Debye temperature: theory against experiment

### VO2 (P21/c)
| source | value | notes |
|---|---|---|
| PBE | 704.3 K | calculated |
| PET-OMat-S (machine-learned potential) | 708.4 K | calculated |
| lab | 750 K | - |
| lab | 700 K | calorimetric, from heat capacity at 50-100 K, vacuum adiabatic calorimetry |

### AgI (F-43m)
| source | value | notes |
|---|---|---|
| r²SCAN+rVV10 | 88 K | calculated |
| PBEsol | 110 K | calculated |
| PBE | 108.2 K | calculated |
| lab | 134 K | zincblende |
| lab | 130 K | zinc-blende, approximate rounded value, literature scatter up to 20% |

### C40 NbSi2 (P6222)
| source | value | notes |
|---|---|---|
| PBEsol | 686.7 K | calculated |
| PBE | 672.2 K | calculated |
| r²SCAN | 695.3 K | calculated |
| lab | 688 K | single crystal, from elastic constants by resonant ultrasound spectroscopy |

### LiPd2Si (Fm-3m)
| source | value | notes |
|---|---|---|
| r²SCAN | 346.1 K | calculated |
| PET-OMAD-S (machine-learned potential) | 297.4 K | calculated |
| PBEsol | 345.4 K | calculated |
| lab | 230 K | polycrystal, calorimetric, T³ term of the low-temperature heat capacity |